DFT results

formula & space group & case & experimental value & functional & remark & computed energy gap [eV] \\
\hline
zinc monoxide (ZnO) & P3m1 & +1.2% equibiaxial strain in (0001) & unstrained ZnO (P63mc): band gap = 3.44 eV (0 K, direct) & DD-RSH-CAM & - & 3.75 \\
Cd2Mg3STe4 & R3m & - & - & r2SCAN0 & - & 2.51 \\
Pt$_9$Cd$_2$In & P-3m1 & - & - & HSEsol+SOC & - & 0.00 \\
ordered Mg$_{0.5}$Zn$_{0.5}$Te & Pmc2$_1$ & -1.2% equibiaxial strain in (100) & - & r2SCANh & - & 2.67 \\
Ba$_2$AuAl$_7$ & P-4m2 & - & - & hybrid DFT (HSE06) & - & 0.00 \\
Sc$_2$Rh$_4$ZnGa & P4/mmm & - & - & WC & - & 0.00 \\
Zr$_5$TiN$_6$ & P-3m1 & - & - & DFT-LDA & - & 0.00 \\
zirconium(IV) selenide (ZrSe$_2$) & R-3m & using the ZrS$_2$ cell parameters & unstrained ZrSe2 (P-3m1): band gap = 1.12 eV (single crystal, optical absorption) & HSE06+D3(BJ) & - & 0.00 \\
gold (Au) & Fm-3m & +3% equibiaxial strain in (111) & unstrained Au (Fm-3m): band gap = 0 eV (a metal, no gap) & hybrid DFT (HSE06) & - & 0.00 \\
ScZrV$_2$Bi$_2$ & I4mm & using the ScZrV$_2$Sb$_2$ cell parameters & - & DFT (r2SCAN) & - & 0.00 \\
In$_3$GaP$_3$Sb & R3m & - & - & r2SCAN+SOC & - & 0.25 \\
BaPtSnGe$_2$ & I4mm & - & - & AM05 & - & 0.00 \\
sodium bisulfide (NaHS) & P2$_1$/m & - & - & DD-RSH-CAM & - & 5.63 \\
Ag$_2$ZnGeTe$_4$ & I-4 & - & - & hybrid DFT (HSE06) & - & 0.87 \\
palladium diphosphide (PdP$_2$) & C2/c & uniaxial ε_[001] = -2.4%, ε$_⊥$ = 0 & unstrained PdP2 (C2/c): band gap = 0.65 eV & evGW0@r2SCAN & - & 0.63 \\
LiRhS$_2$ & R-3m & - & - & TPSSh & - & 1.72 \\
MnPd$_2$PtO$_6$ & Cmmm & -0.75% equibiaxial strain in (001) & - & hybrid DFT (HSE06) & doubtful & 0.43 \\
Y$_2$Ge & R-3m & - & - & mBEEF & - & 0.00 \\
EuOH & R-3m & -4.5% biaxial (0001) strain at constant perpendicular cell length & - & DFT (r2SCAN) & doubtful: the gap is so narrow that the bands may be crossed or inverted & 0.13 \\
MgZrN$_2$ & R-3m & - & - & TASK & - & 1.83 \\
HgPbSn$_2$S$_3$Se & Pm & - & - & DFT (r2SCAN) & - & 0.00 \\
MgCdS2 & R3m & -0.5% uniaxial strain along [0001] & - & hybrid DFT (HSE06) & - & 2.98 \\
SnSi7 & R3m & - & - & PBE0 & - & 1.11 \\
lithium fluorosulfate (LiSO$_3$F) & C2/m & - & - & OFR2 & - & 6.14 \\
Hf$_2$Mo$_2$C$_3$ & I4/mmm & - & - & DFT (r2SCAN) & - & 0.00 \\
Sr$_2$PCl & R-3m & - & - & GLLB-SC & - & 3.23 \\
YScIn$_2$N$_4$ & C2/m & +2.4% equibiaxial strain in (001) & - & WC & - & 1.50 \\
Ca$_2$Pb$_3$O$_8$ & C2/m & pressurized to 10 GPa & - & vdW-DF-cx & - & 1.44 \\
GaAl$_3$Sb$_3$As & Pmm2 & - & - & DFT (PBEsol) & - & 0.51 \\
CdB$_2$GeO$_6$ & R-3 & - & - & revPBE0 & - & 6.08 \\
Au$_2$In & I4/mmm & - & - & hybrid DFT (HSE06) & - & 0.00 \\
MgTaCu$_2$ & P4/mmm & - & - & HSE03 & - & 0.00 \\